Simulation summary

## 2H-zinc(II) sulfide
DFT (LDA) results
remark: without LO-TO splitting
highest optical phonon frequency at Γ: 365 cm-1
observed: ZnS (F-43m): highest zone-centre phonon = 277 cm⁻¹ (Raman scattering at room temperature)

## Pb₂FeCoO₆ (lead iron cobalt oxide) [Fm-3m]
PET-OMat-S (machine-learned potential) results
remark: without LO-TO splitting
highest optical phonon frequency at Γ: 553 cm-1

## 3C-silicon carbide
PBE+D2 results
remark: doubtful: it includes the strain energy of another functional's geometry
formation enthalpy: -0.30 eV atom⁻¹
observed: formation enthalpy = -65.3 kJ/mol (cubic, beta, 298.15 K)

## ordered Cd₀.₇₅Zn₀.₂₅S₀.₅Se₀.₅ [Pm]
Stillinger-Weber (force field) results
V/N: 24.9 A^3/atom

## SnSiO4 [Ima2]
DFT (LDA) results
lowest zone-center optical phonon frequency (negative if imaginary): -140.6 cm-1

## ordered Hf₀.₇₅Zr₀.₂₅Se₀.₇₅S₀.₂₅Te [Cm], ε_[010] = +1.6%, uniaxial
PBE+D3(BJ) results
longest S–neighbour distance in the first coordination sphere: 2.558 Å
⟨ε⊥⟩: -0.315 %

## wurtzite boron phosphide [P6₃mc]
GFN1-xTB (tight binding) results
Hill shear modulus: 137.0 GPa
VRH Young's modulus: 321.0 GPa
elastic modulus C11: 360.8 GPa
elastic modulus C12: 76.54 GPa
elastic modulus C13: 43.20 GPa
elastic modulus C33: 417.6 GPa
observed: BP (F-43m): shear modulus = 136 GPa, Young's modulus = 324 GPa

## Au-Cu-Sn compound AuCuSn₂ [P-3m1]
revPBE+D3(BJ) results
lowest zone-center optical phonon frequency (negative if imaginary): 90.98 cm-1

## MgZnO2 [P-3m1]
MACE-MPA-0 (machine-learned potential) results
V/N: 9.9 A^3/atom

## hexagonal close-packed aluminum
EAM (force field) results
V/N: 17.1 A^3/atom
observed: Al (Fm-3m): volume = 16.41 Å³/atom (diffraction)

## Hg-Pb-Sn compound HgPb₂Sn [Cm], under 4.5 GPa pressure
DFT-PBEsol results
calculated Eg: 0.00 eV

## Au-Ag compound AuAg₃ [Cmmm]
EAM (force field) results
V/N: 16.8 A^3/atom

## Sn₃ZrS₄Se₄ [P3m1]
PBE+D3(BJ) results
a: 3.724 Å
lattice parameter c: 23.75 Å
crystal density: 5.191 g cm⁻³
average nearest-neighbor distance ⟨dNN⟩: 2.635 Å
shortest S–X distance (X in the first shell): 2.595 Å
longest S–neighbour distance in the first coordination sphere: 2.602 Å

## Ni-Fe compound NiFe [P4mm], (001) in-plane biaxial strain of -0.5%
PET-OMat-S (machine-learned potential) results
V/N: 11.1 A^3/atom
observed: unstrained NiFe (P4/mmm): volume = 11.49 Å³/atom (diffraction)

## c-titanium(IV) sulfide, (001) in-plane biaxial strain of +2.25%
DFT-PBE results
strain energy: 4.187 meV atom⁻¹
half-trace of the in-plane stress tensor (compression negative): 1.600 GPa

## ordered Ge₀.₅Si₀.₅C [Pmm2]
DFT-PBEsol results
a: 2.558 Å
b-axis lattice constant: 3.437 Å
lattice parameter c: 5.264 Å
crystal density: 4.475 g cm⁻³
average nearest-neighbor distance ⟨dNN⟩: 1.774 Å

## ordered Hf₀.₅Zr₀.₅GeO₄ [P422], (001) in-plane biaxial strain of +1.2%
HSE06@PBE results
calculated Eg: 5.68 eV

## InGa₂Al₃N₆ (indium gallium aluminum nitride) [P3m1], ε_[0001] = -2%, uniaxial
DFT-PBEsol results
harmonic average of the effective mass of holes over crystal directions: 0.792 mₑ
strain energy: 4.578 meV atom⁻¹
tension-positive uniaxial stress: -6.123 GPa

## V2NbCN2 [Pm]
MACE-MPA-0 (machine-learned potential) results
bulk elastic modulus: 270 GPa

## In3GaAl2N6 [Cm], +2.4% biaxial strain in the (001) plane
DFT-PBEsol results
a: 12.53 Å
b-axis lattice constant: 3.397 Å
lattice parameter c: 7.797 Å
crystal density: 5.726 g cm⁻³
average nearest-neighbor distance ⟨dNN⟩: 1.996 Å
shortest In–X distance (X in the first shell): 2.102 Å

## ordered Cd₀.₅Zn₀.₅S₀.₅Se₀.₅ [P3m1]
PBE0 results
calculated smallest direct gap: 2.395 eV
observed: Cd0.5Zn0.5S0.5Se0.5 (wurtzite, P63mc): band gap = 2.45 eV (film, 300 K, optical transmission)

## EuFe₄Si₂ (europium iron silicide) [P4₂/mnm]
PBE+U results
V/N: 14.0 A^3/atom

## AlB₂P₂As [Imm2], ε_[010] = -2%, uniaxial
DFT-PBEsol results
a: 3.416 Å
b-axis lattice constant: 3.368 Å
lattice parameter c: 15.33 Å
crystal density: 3.491 g cm⁻³
average nearest-neighbor distance ⟨dNN⟩: 2.072 Å
shortest P–X distance (X in the first shell): 2.014 Å

## V-Pt-Pd compound V₆PtPd [P4/mmm]
DFT (LDA) results
near-Fermi-level density of states (DOS, window half-width ≈ 0.2 eV): 1.284 states/eV per atom

## ordered Nb₀.₅Ta₀.₅N [P-3m1]
PET-OMat-S (machine-learned potential) results
elastic modulus C44: 206.5 GPa
VRH Poisson's ratio: 0.254
longitudinal sound velocity vl (polycrystalline): 6.976 km s⁻¹
transverse wave speed cT in a polycrystalline solid: 4.005 km s⁻¹
Debye characteristic temperature from elastic data: 595.1 K

## Al₆Sb₅As [Pm], ε_[100] = -3%, uniaxial
DFT (LDA) results
harmonic average of the effective mass of holes over crystal directions: 0.181 mₑ

## La₄Fe₃Sb₈ (lanthanum iron antimonide) [P-4m2]
DFT-PBE results
a: 4.378 Å
lattice parameter c: 20.87 Å

## Ti4Mo2CN [P-3m1]
rSCAN results
calculated Eg: 0.00 eV

## ordered HgS₀.₅Se₀.₅ [P3m1], ε_[0001] = +1%, uniaxial
DFT-PBEsol results
strain energy: 0.495 meV atom⁻¹
tension-positive uniaxial stress: 0.634 GPa

## rhombohedral molybdenum(IV) sulfide, (0001) in-plane biaxial strain of +0.5%
DFT (r2SCAN) results
calculated Eg: 0.87 eV

## ordered SrTi₀.₅Zr₀.₅O₃ [P4/mmm]
DFT-PBEsol results
formation enthalpy: -3.29 eV atom⁻¹

## In3GaS6 [R3], +3% biaxial strain in the (0001) plane
DFT-PBEsol results
V/N: 21.6 A^3/atom